First-principles data

* MgSiAs2O8 (Amm2, no. 38), uniaxially strained by -1% along [010]: TASK (remark: doubtful) hole eff. mass (directional harmonic avg.) 2.928 m0
* ordered K0.5Li0.5TaO3 (Pmm2, no. 25), uniaxially strained by -1.6% along [010]: MACE-MPA-0 (machine-learned potential) energy difference ΔE with respect to the unstrained lattice 2.984 meV/atom, longitudinal stress in uniaxial tension (+) or compression (−) -4.584 GPa
* ordered Cd0.25Zn0.75S (P3m1, no. 156), ε_biax = +2% in the (0001) plane, all other strains zero: DFT-HSE06 calculated energy gap 2.8 eV [measured: Cd0.25Zn0.75S (alloy, P63mc): band gap = 3.2 eV (film, optical absorption)]
* ordered In0.5Ga0.5S0.25Se0.75, two-dimensional structure, strained +1.2% along both in-plane axes: HSE06@PBE calculated lowest direct band-gap energy E_dir 2.236 eV
* B20 MnSi (P213): DFT (LDA) net magnetization 0.5 Bohr magnetons per atom [measured: saturation moment per atom = 0.2 μB (B20, spontaneous moment per Mn; helimagnetic in zero field)]
* CdSn3S4 (P4mm, no. 99), at 4 GPa: DFT (LDA) volume per atom 20 Å³ per atom
* MnCoNi2 (F-43m): optB88-vdW (remark: doubtful: it includes the strain energy of another functional's geometry) formation energy per atom 0.1 eV/atom
* zinc-blende HgSe (F-43m), -1.2% biaxial strain in the (111) plane: PBEsol+D3(BJ)-ATM energy difference ΔE with respect to the unstrained lattice 2.127 meV/atom, average in-plane normal stress (+ tensile, − compressive) -1.003 GPa
* Mg3S2Se (I-4m2, no. 119): DFT-PBEsol mass per unit volume 2.523 g/cm^3, mean nearest-neighbour distance 2.472 Å, a 4.067 Å, lattice constant c 17.19 Å, average distance from the Mg site to its 4 nearest neighbors 2.488 Å
* Ni7Ge2Si2 (P3m1, no. 156), at 8 GPa: AM05 near-Fermi-level density of states (DOS, window half-width ≈ 0.4 eV) 0.492 states/eV per atom
* Fe2Co2PtNi3 (Pmm2, no. 25), uniaxially strained by -2.4% along [100]: SevenNet-0 (machine-learned potential) energy difference ΔE with respect to the unstrained lattice 1.244 meV/atom, longitudinal stress in uniaxial tension (+) or compression (−) -1.369 GPa
* AgFeHf2O6 (R3, no. 146): PBE+U net magnetization 0.5 Bohr magnetons per atom
* hexagonal close-packed Ni: rSCAN near-Fermi-level density of states (DOS, window half-width ≈ 0.2 eV) 1.864 states/eV per atom, spin polarization around the Fermi energy -85.26 %, maximum site-projected spin moment 0.732 μ_B [measured: Ni (fcc, Fm-3m): ordered moment = 0.6 μB (for Ni, 0 K, neutron diffraction)]
* SnSSe (Cm), Cm order with 50% unlike pairs: PBE+D3(BJ) a 24.50 Å, lattice parameter b 3.759 Å, lattice constant c 6.495 Å, mass per unit volume 5.287 g/cm^3, mean nearest-neighbour distance 2.636 Å, angle β between the conventional lattice vectors a and c 105.2 deg
* Li2AlGa2As (P3m1, no. 156), +3% isotropic strain within the (10-10) plane: DFT-PBEsol (remark: doubtful) energy difference ΔE with respect to the unstrained lattice 8.771 meV/atom
* Rb2PbSeSO6 (R-3m, no. 166): DFT-PBE calculated lowest direct band-gap energy E_dir 2.778 eV
* Sc5InN6 (Cmmm, no. 65): LAK (remark: doubtful: it includes the strain energy of another functional's geometry) formation energy per atom -1.7 eV/atom
* ordered MoSe0.75Te1.25 (Pm, no. 6): PBE+D2 (remark: doubtful) effective mass of electrons 0.53 m0
* CuO (P42/mmc), -1.2% biaxial strain in the (001) plane: DFT-PBEsol εzz (z normal to the (001) plane) 0.943 %
* wurtzite GaAs (P63mc, no. 186), uniaxially strained by +1.5% along [0001]: bond-order (force field) (remark: without LO-TO splitting) highest optical phonon frequency at Γ 306 cm-1 [measured: GaAs (P63mc): highest zone-centre phonon = 267 cm⁻¹ (nanostructure, Raman scattering at room temperature)]
* ordered Sn0.75Si0.25O2 (Pmmm, no. 47): PET-OMat-S (machine-learned potential) volume per atom 12 Å³ per atom
* Y3AlO6 (Cm, no. 8): DFT-PBEsol effective mass of electrons 0.49 m0
* ordered Sn0.2Si0.3Ge0.5 (Imm2, no. 44): GLLB-SC (remark: doubtful) effective mass of electrons 0.25 m0
* ordered Zr0.5Ti0.5O2 (I-4m2, no. 119), +1% isotropic strain within the (001) plane: DFT-PBEsol volume per atom 13 Å³ per atom